DFT results

DFT (PBEsol) predicts that Ga2AlN3 (I-4m2) has a reciprocal of the direction-averaged inverse hole effective mass of 0.460 m₀.

rev-vdW-DF2 gives LiBGeO4 (I-4) a V/N of 10 Å³/atom. Measurements on it find a volume of 9.99 Å³/atom (diffraction).

DFT (PBEsol) gives ZrSiC2 (R3m) (under uniaxial strain of +2.25% in the [0001] direction, other dimensions fixed) a computed minimum direct band gap of 0.921 eV.

rigid-ion Morse (force field) predicts that MgZnO2 (R3m) (+1.5% biaxial strain parallel to (0001), zero out-of-plane strain) has a lowest zone-center optical phonon frequency (negative if imaginary) of 119.2 cm^-1.

DFT (PBEsol) gives HfZr2CN2 (P3m1) an electron-phonon resistivity at 300 K of 14 micro-ohm cm.

r2SCAN meta-GGA predicts that alpha-tantalum metal ((001)-plane biaxial strain: +3%) has a basal-plane resistivity scaling figure of merit (ρ0λ) of 4.829 10⁻¹⁶ Ω m², a product of resistivity and electron mean free path along the c direction of 3.981 10⁻¹⁶ Ω m² and an average in-plane stress (tensile positive) of 6.189 GPa.

DFT (PBEsol) gives rock-salt SrS (Fm-3m) (at 2 GPa) a unit-cell parameter a of 5.908 Å, a calculated density of 3.856 g/cc, a mean nearest-neighbour distance of 2.954 Å, a shortest Sr–neighbor distance in the first coordination shell of 2.954 Å, a longest Sr bond length in the first coordination shell of 2.954 Å and a change in cell volume of -3.419 %. When SrS (cubic, Fm-3m) at ambient pressure is measured, a = 6.02 Å and the density is 3.7 g/cm³ (288 K).

PBE0@PBE gives cubic trilithium antimonide (1.5 GPa) a computed minimum direct band gap of 3.937 eV. Measurements on Li3Sb (Fm-3m) find a smallest direct gap of 3.1 eV (film, optical).

HSE06 hybrid DFT gives wurtzite cadmium(II) selenide (P6_3mc) a computed minimum direct band gap of 1.635 eV. Experiment gives CdSe (P63mc) a band gap of 1.74 eV (300 K).

DFT (PBEsol) gives BAlN2 (R-3m) a calculated density of 4.030 g/cc, a mean nearest-neighbour distance of 1.861 Å, a unit-cell parameter a of 2.676 Å, a c of 13.12 Å and an average B-site bond length (6 nearest neighbors) of 1.827 Å.

PET-OMat-S (machine-learned potential) predicts that γ′-TaCo3 (+2% axial strain in the [001] direction) has a V/N of 12 Å³/atom. In the lab, unstrained TaCo3 (Pm-3m) shows a volume of 12.36 Å³/atom (diffraction).

SCAN gives BaHgO2 (R-3m) ((0001)-plane biaxial strain: -0.5%) a V/N of 24 Å³/atom. Measurements on unstrained BaHgO2 (P6322) find a volume of 20.59 Å³/atom (diffraction).

DFT (PBEsol) predicts that L10 titanium monoaluminide (+3% biaxial strain parallel to (001), zero out-of-plane strain) (remark: doubtful) has an E(ε) − E(0) of 22.36 meV/atom.

DFT (PBEsol) predicts that AgCuAl3 (P3m1) has a c33 of 186.0 GPa, a c44 of 28.33 GPa, a direction-averaged ωp of 6.005 eV, an intraband plasma frequency ωp (E ∥ ab) of 6.173 eV, a Drude plasma frequency for light polarized along c of 5.655 eV and a ⟨ρλ⟩ (orientational average) of 12.94 10⁻¹⁶ Ω m².

SevenNet-0 (machine-learned potential) predicts that HfMoN2 (P-6m2) has a Hill-averaged shear modulus GH of 107.7 GPa, a Hill Young's modulus EH of 298.1 GPa, a c11 of 562.5 GPa, a c12 of 294.9 GPa, a c13 of 335.3 GPa and a c33 of 875.0 GPa.

TPSS gives rocksalt barium monoselenide (Fm-3m) (4 GPa) a computed band gap of 1.9 eV. Experimentally, BaSe (Fm-3m) at ambient pressure has a band gap of 3.6 eV.

r2SCAN meta-GGA predicts that TiMoN (P3m1) has a c13 of 163.6 GPa, a c33 of 443.7 GPa, a c44 of 102.3 GPa, a direction-averaged ωp of 4.992 eV, an intraband plasma frequency ωp (E ∥ ab) of 4.864 eV and a Drude plasma frequency for light polarized along c of 5.237 eV.

MACE-MPA-0 (machine-learned potential) gives RuCu2Al (F-43m) a formation energy per atom of -0.2 eV atom⁻¹.

MACE-MPA-0 (machine-learned potential) predicts that TiTaMo2 (P4mm) (remark: without LO-TO splitting) has a top zone-centre optical mode of 254 cm^-1.

WC gives titanium mononitride (10 GPa) a computed band gap of 0.0 eV. Experimentally, TiN (rock-salt (B1), Fm-3m) at ambient pressure has a band gap of 0 eV (a metal, no gap).

AM05 gives D03 Cu3Al ((001)-plane biaxial strain: +0.8%) an electronic DOS in a window of about ±0.2 eV centered on the Fermi energy of 0.264 states/eV per atom, an average vF of 11.87 10⁵ m/s, an E(ε) − E(0) of 0.295 meV/atom and an average in-plane stress (tensile positive) of 0.406 GPa.

PET-MAD-S 1.6 (machine-learned potential) gives zinc(II) selenide ((001)-plane biaxial strain: +2.25%) an E(ε) − E(0) of 5.751 meV/atom and an average in-plane stress (tensile positive) of 1.732 GPa.

PET-OMAD-S (machine-learned potential) gives omega-phase titanium (6 GPa) a c44 of 42.91 GPa, a Hill-averaged Poisson ratio of 0.308, a polycrystalline longitudinal sound velocity of 6.408 km/s, a speed of sound (shear waves, polycrystal) of 3.373 km/s and a Debye characteristic temperature from elastic data of 448.9 K. When Ti (P6/mmm) at ambient pressure is measured, the C44 is 70.5 GPa (300 K, measured polycrystal stiffness). When Ti (P63/mmc) at ambient pressure is measured, the Poisson's ratio is 0.345 (polycrystal) and the transverse speed of sound is 3.165 km/s (polycrystal, 298 K, ultrasonic). When Ti (phase not stated) at ambient pressure is measured, the longitudinal speed of sound is 6070 m/s (polycrystal, 293 K, isotropic, unbounded solid) and the Debye temperature is 420 K (low temperature limit).

DFT-LDA predicts that WMoGeSi (Pmm2) has an electronic DOS in a window of about ±0.2 eV centered on the Fermi energy of 0.353 states/eV per atom and an average vF of 4.249 10⁵ m/s.

DFT (PBEsol) gives SrFBr (P4/nmm) (constrained to the SrFCl lattice) a computed minimum direct band gap of 4.771 eV.

MACE-MPA-0 (machine-learned potential) gives HfTaNb2C4 (P4/mmm) a compression modulus of 328 GPa.

DFT (PBEsol) predicts that BeZnSe2 (R3m) ((0001)-plane biaxial strain: +0.5%) has a strain perpendicular to the (0001) plane of -0.273 %.

DFT (PBEsol) gives antiperovskite La3AlN (Pm-3m) (on the lattice of La3InN) a compression modulus of 66 GPa.

r2SCAN meta-GGA predicts that ZnWO4 (P2/c) has a V/N of 11 Å³/atom. In the lab, ZnWO4 (P2/c) shows a volume of 11.07 Å³/atom (293 K, diffraction).

optB88-vdW predicts that GeSiC2 (R3m) (+1% biaxial strain in the (0001) plane) has a V/N of 12 Å³/atom.

DFT-LDA gives diamond cubic Si (Fd-3m) a V/N of 20 Å³/atom. Experimentally, Si (Fd-3m) has a volume of 20.02 Å³/atom (298 K, diffraction).

PET-OMAD-S (machine-learned potential) predicts that PbMgSeTe (R3m) has a c44 of 30.49 GPa, a Hill-averaged Poisson ratio of 0.280, a polycrystalline longitudinal sound velocity of 3.479 km/s, a speed of sound (shear waves, polycrystal) of 1.922 km/s and a Debye characteristic temperature from elastic data of 212.9 K.